HSE06@PBE predicts that cubic CsPbBr3 (Pm-3m) (+1.8% shear strain between [001] and [110]) has a calculated lowest direct bandgap of 1.949 eV.
PBE gives NiPt (Pm-3m, no. 221) an enthalpy of formation of -0.02 eV per atom. Experiment gives NiPt (P4/mmm) a formation enthalpy of -19 kJ/mol (298 K, calorimetry).
PBE gives HfVMn (Imma, no. 74) a cell volume per atom of 15.2 Å³ per atom.
PBEsol gives SrGa2Se4 (Cccm, no. 66) an electron band mass of 0.34 m_e.
MACE-MPA-0 (machine-learned potential) predicts that YPbPS (P4/mmm, no. 123) (-3% biaxial strain parallel to (001)) has a cell volume per atom of 23.6 Å³ per atom.
optB88-vdW predicts that HfNCl (R-3m) has a calculated VBM–CBM gap of 2.09 eV. Experiment gives HfNCl (R-3m) a band gap of 3.5 eV (β, indirect, approximate).
PBE gives In8SeSTe6 (Cmm2) an enthalpy of formation of -0.31 eV per atom.
LDA predicts that a 2D form of HfZrSn2Se8 has a vacuum work function of 5.94 eV.
PBE predicts that PbZrO3 (P4mm, no. 99) (+0.75% biaxial strain parallel to (100)) has a cell volume per atom of 15.1 Å³ per atom. In the lab, unstrained PbZrO3 (Pbam) shows a volume of 14.27 Å³/atom (100 K, diffraction).
PET-OMat-S (machine-learned potential) gives Hf3Ni2Si3 (Cmcm, no. 63) (+0.5% biaxial strain parallel to (001)) a strain energy per atom of 0.743 meV per atom and a direction-averaged in-plane stress σip (positive for tension) of 1.545 GPa.
r2SCAN+rVV10 predicts that Ba3SrBi2 (Immm, no. 71) has a near-Fermi-level density of states (DOS, window half-width ≈ 0.2 eV) of 0.394 states/eV per atom.
PBE predicts that Fe8Co7Ni (P4/mmm, no. 123) (-2% biaxial strain parallel to (001)) has a lattice parameter a of 2.791 Å, a c lattice constant of 23.41 Å, a volumetric mass density of 8.363 g/cm^3, a mean distance to the closest neighbouring atom of 2.453 Å, a min. Ni–1NN distance of 2.489 Å and a longest Ni–X distance (X = first-shell neighbor) of 2.489 Å.
HSE06@PBE predicts that Cd2SeTe (R3m, no. 160) has a calculated lowest direct bandgap of 0.799 eV.
GW (G0W0@PBE) gives In2AlP3 (I-4m2) a calculated VBM–CBM gap of 1.79 eV.
MACE-MPA-0 (machine-learned potential) gives CaHgSb (P-62m, no. 189) a cell volume per atom of 28.8 Å³ per atom.
PBE predicts that Mn2CoNi (Pmmm, no. 47) (+1.5% biaxial strain parallel to (100)) has a near-Fermi-level density of states (DOS, window half-width ≈ 0.4 eV) of 1.246 states/eV per atom, a spin polarization near EF of -23.24 %, a maximum local spin moment of 2.686 μB, a strain energy per atom of 1.186 meV per atom and a direction-averaged in-plane stress σip (positive for tension) of 2.807 GPa.